DFT results

Within DFT (PBEsol), Mg5STe4 (I-4) is found to have an elastic stiffness c13 of 34.79 GPa, an elastic stiffness c33 of 49.20 GPa, an elastic stiffness c44 of 18.12 GPa, a Poisson's ratio ν_H in the Hill approximation of 0.356, a longitudinal acoustic velocity (polycrystalline average) of 3.978 km s⁻¹ and a transverse elastic wave velocity in the polycrystal of 1.882 km s⁻¹.
Fe2Pd4CuPt (Cmmm) was studied in EAM (force field), where its atomic volume equals 14 Å³ per atom.
Within optB88-vdW, BaPtAlSn2 (Imm2) is found to have an electronic density of states near the Fermi level (within about 0.2 eV) of 0.363 states/eV per atom.
Ba2SrSb2 (P-3m1) was studied in DFT-LDA, where its ΔH_f equals -1.0 eV per atom.
Within r2SCAN+D3(BJ), GaSF (R3m) (at 8 GPa) is found to have a calculated minimum direct band gap of 4.262 eV.
Within r2SCAN meta-GGA, In3SbTe2 (Immm) (at 2 GPa) is found to have a calculated bandgap of 0.0 eV.
Sc2InAl2N5 (R-3m) (-2.4% biaxial strain in the (0001) plane) was studied in DFT (PBEsol), where its lowest ω_opt(Γ) (< 0 if imaginary) equals 103.2 cm-1, its orientation-averaged phonon thermal conductivity at 300 K equals 17.62 W/(m·K), its in-plane (⊥ c) lattice thermal conductivity at 300 K equals 21.95 W/(m·K), its c-axis component of the lattice thermal conductivity tensor at 300 K equals 8.963 W/(m·K) and its direction-averaged lattice contribution to the thermal conductivity at 300 K with every element isotopically pure equals 17.64 W/(m·K).
InGaAt6 (C2) was studied in optB88-vdW, where its atomic volume equals 43 Å³ per atom.
Cd6MgS7 (R3m) was studied in r2SCAN meta-GGA, where its elastic Debye temperature θ_D equals 229.5 K.
Within DFT (PBEsol), Y3GaN (Pm-3m) (remark: without LO-TO splitting) is found to have a highest optical phonon frequency at Γ of 451 cm-1.
W6PtAg (Pm-3) was studied in r2SCAN+rVV10, where its ΔH_f equals 0.3 eV per atom.
Within DFT (PBEsol), ZnGeP2 (P-4m2) (remark: without LO-TO splitting) is found to have a highest optical phonon frequency at Γ of 374 cm-1. In the lab, ZnGeP2 (I-42d) shows a highest zone-centre phonon of 399 cm⁻¹ (optical phonon spectroscopy).
Within PET-MAD-S 1.6 (machine-learned potential), FrCdCl3 (P63/mmc) is found to have an incompressibility of 18 GPa.
CaNiN (P4_2/mmc) was studied in r2SCAN+rVV10, where its electronic density of states near the Fermi level (within about 0.2 eV) equals 0.444 states/eV per atom, its intraband plasma frequency ω_p (isotropic average) equals 4.071 eV, its intraband plasma frequency ω_p (E ∥ ab) equals 4.951 eV, its Drude plasma energy ħω_p along the c axis equals 0.833 eV, its direction-averaged ρλ equals 13.95 10⁻¹⁶ Ω m² and its (ρλ)_ab equals 9.431 10⁻¹⁶ Ω m².
Within r2SCAN meta-GGA, V2AlZn5 (C222) is found to have an a of 5.346 Å, a unit-cell edge length b of 8.170 Å, a length of lattice vector c of 5.343 Å, a ρ_calc of 6.487 g/cm³ and a mean nearest-neighbour distance of 2.670 Å.
Within DFT (PBEsol), B2NAs (Pmn2_1) is found to have an electronic density of states near the Fermi level (within about 0.4 eV) of 0.080 states/eV per atom and a largest normal-mode wavenumber at the simulation cell's Brillouin-zone center of 980.3 cm-1.
Within HSE06 hybrid DFT, Hf2N2S (P-3m1) is found to have a calculated minimum direct band gap of 2.976 eV.
Within r2SCAN meta-GGA, MgZr3N (Pmmm) is found to have an EPC constant λ of 0.344 and a 300 K electron mean free path of 5.522 nm.
MgLu3N (Pm-3m) was studied in r2SCAN meta-GGA, where its electronic density of states near the Fermi level (within about 0.2 eV) equals 0.895 states/eV per atom, its polycrystalline shear modulus in the Voigt-Reuss-Hill approximation equals 55.13 GPa, its Young's modulus (Voigt–Reuss–Hill average) equals 136.7 GPa, its elastic stiffness c11 equals 139.2 GPa, its elastic stiffness c12 equals 61.49 GPa and its elastic stiffness c44 equals 69.67 GPa.
Heusler MnFe2Si (-1.5% axial strain in the [001] direction) was studied in MS0, where its atomic volume equals 11 Å³ per atom. In experiments on unstrained MnFe2Si (Fm-3m), the volume is 10.92 Å³/atom (diffraction).
Within r2SCAN meta-GGA, K6OTe2 (P-3m1) (remark: without LO-TO splitting) is found to have a highest optical phonon frequency at Γ of 295 cm-1.
Within r2SCAN+D3(BJ), InSnSb (P6_3mc) (uniaxial [0001] strain of +2.4%, laterally clamped) is found to have an electronic density of states near the Fermi level (within about 0.2 eV) of 0.394 states/eV per atom, an E_strained − E_unstrained of 3.136 meV atom⁻¹ and a uniaxial stress (tension positive) of 1.371 GPa.
Within PET-MAD-S 1.6 (machine-learned potential), PtCu2Al2 (P3m1) is found to have an incompressibility of 128 GPa.
Within HLE17, PtSi3C3Sn (Pm) is found to have an electronic density of states near the Fermi level (within about 0.2 eV) of 0.182 states/eV per atom.